## Ag2ZnSiSe3S (Cm)
HSE results
computed E_gap: 1.54 eV

## Ga2TeS2 (I41md)
DD-r2SCANH with spin-orbit coupling results
computed E_gap: 3.29 eV

## bismuth copper oxytelluride (P4/nmm)
HSE06 with spin-orbit coupling results
computed E_gap: 0.27 eV
lab value: band gap 0.4 eV (optical measurement)

## Ba2Nb2O7 (Cmcm)
HSE results
computed E_gap: 3.94 eV

## Sb4Te3S3 (Pmc21)
r2SCAN+rVV10 results
computed E_gap: 0.36 eV

## calcium tungsten oxide (P2/c)
DD-r2SCANH with spin-orbit coupling results
computed E_gap: 6.04 eV

## WO2ClF (Cc)
HSE results
computed E_gap: 3.71 eV

## Sr4MnSn5O16 (C2/m)
r2SCANh results
computed E_gap: 3.19 eV

## Bi6MoO12 (R-3)
an optimally tuned hybrid with spin-orbit coupling results
computed E_gap: 2.78 eV

## ZnHf6N4 (Cmcm)
HSE results
computed E_gap: 0.00 eV

## InGa3N4 (Cm)
DD-RSH-CAM with spin-orbit coupling results
computed E_gap: 2.44 eV
lab value: InGa3N4 (alloy, P63mc): band gap 2.55 eV (film, 105 nm, 295 K, optical transmission)

## CsPrHgSe3 (Cmcm)
HSE results
remark: 4f levels left out
computed E_gap: 2.26 eV

## 2H-silicon carbide (P63mc)
HSEsol results
computed E_gap: 3.06 eV
lab value: band gap 3.2 eV (2H)

## Fe3In3Si2 (P-1)
r²SCAN results
computed E_gap: 0.00 eV

## ZrNb3C4 (Cmmm)
r²SCAN results
computed E_gap: 0.00 eV

## PbGeS3 (P21/c)
r2SCAN+rVV10 results
computed E_gap: 2.14 eV
lab value: band gap 2.57 eV (monoclinic)

## YZn2 (Fd-3m)
r²SCAN results
computed E_gap: 0.00 eV

## monoclinic zirconium oxide, start: r²SCAN
GW (G0W0@r2SCAN) results
computed E_gap: 5.57 eV
lab value: band gap 5.5 eV

## Mg4ZrN4 (P-1)
HSE results
computed E_gap: 2.41 eV

## Bi2TeS5 (P21/m)
HSE results
computed E_gap: 2.21 eV

## KNaO (P4/nmm)
r2SCAN+rVV10 results
computed E_gap: 3.08 eV

## germanium
HSE results
computed E_gap: 0.72 eV

## SrMg(CO3)2 (R-3)
HSE results
computed E_gap: 7.06 eV

## BaSr8Ca18O27 (R-3m)
G0W0 with spin-orbit coupling results
computed E_gap: 5.77 eV